As2 Ga7 P5 in R3m, rhombohedral
functional: DFT (PBEsol)
remark: without LO-TO splitting
maximum zone-center phonon frequency (no LO-TO splitting): 379 cm^-1

Ga1 Pt5 in P$\bar{6}$2m, hexagonal
functional: HSE06 hybrid DFT
remark: without LO-TO splitting
maximum zone-center phonon frequency (no LO-TO splitting): 178 cm^-1

Li3 Se4 Ta1 in P$\bar{4}$3m, cubic
functional: DFT (PBEsol)
remark: without LO-TO splitting
maximum zone-center phonon frequency (no LO-TO splitting): 404 cm^-1

Bi1 Ru1 Ta1 in F$\bar{4}$3m, cubic
functional: PET-MAD-S 1.6+D3(BJ) (machine-learned potential)
remark: without LO-TO splitting
maximum zone-center phonon frequency (no LO-TO splitting): 221 cm^-1

KAgTe in P-6m2
functional: DFT (PBEsol)
remark: without LO-TO splitting
maximum zone-center phonon frequency (no LO-TO splitting): 153 cm^-1

chalcopyrite CuGaS$_{2}$
functional: PET-MAD-S 1.6 (machine-learned potential)
remark: without LO-TO splitting
maximum zone-center phonon frequency (no LO-TO splitting): 347 cm^-1
experimental value: highest zone-centre phonon = 372 cm⁻¹ (chalcopyrite, Raman spectroscopy)

Fe2CoSn3 in Cmmm
functional: SevenNet-0 (machine-learned potential)
remark: without LO-TO splitting
maximum zone-center phonon frequency (no LO-TO splitting): 245 cm^-1

Mg3 S1 Se2 in Immm, orthorhombic, at a pressure of 5 GPa
functional: DFT (PBEsol)
remark: without LO-TO splitting
maximum zone-center phonon frequency (no LO-TO splitting): 292 cm^-1

Se2 Si1 in I$\bar{4}$2d, tetragonal
functional: DFT (PBEsol)
remark: without LO-TO splitting
maximum zone-center phonon frequency (no LO-TO splitting): 444 cm^-1
experimental value: Se2 Si1 (bulk chain structure of edge-sharing tetrahedra, Ibam): highest zone-centre phonon = 515 cm⁻¹ (Raman)

F6 Ge2 Ni1 in P$\bar{3}$, trigonal
functional: r²SCAN+rVV10
remark: doubtful; without LO-TO splitting
maximum zone-center phonon frequency (no LO-TO splitting): 481 cm^-1

Ba2 Cd1 O3 in Immm, orthorhombic
functional: DFT (PBEsol)
remark: without LO-TO splitting
maximum zone-center phonon frequency (no LO-TO splitting): 371 cm^-1

ordered Mg$_{0.5}$Cd$_{0.25}$Zn$_{0.25}$Se in P$\bar{4}$2m, tetragonal
functional: DFT (PBEsol)
remark: without LO-TO splitting
maximum zone-center phonon frequency (no LO-TO splitting): 292 cm^-1

O3 Te1 in R$\bar{3}$c, rhombohedral, -3% (11$\bar{2}$0) biaxial strain
functional: r2SCAN meta-GGA
remark: without LO-TO splitting
maximum zone-center phonon frequency (no LO-TO splitting): 883 cm^-1

Ge2Sn4Se5Te in P3m1
functional: r2SCAN meta-GGA
remark: without LO-TO splitting
maximum zone-center phonon frequency (no LO-TO splitting): 181 cm^-1

Mg1 Ni1 O2 in I4$_{1}$/amd, tetragonal, -1% (001) biaxial strain
functional: r2SCAN meta-GGA
remark: not the ground state; without LO-TO splitting
maximum zone-center phonon frequency (no LO-TO splitting): 504 cm^-1

ScBa2TaO6 in Amm2
functional: r2SCAN meta-GGA
remark: without LO-TO splitting
maximum zone-center phonon frequency (no LO-TO splitting): 754 cm^-1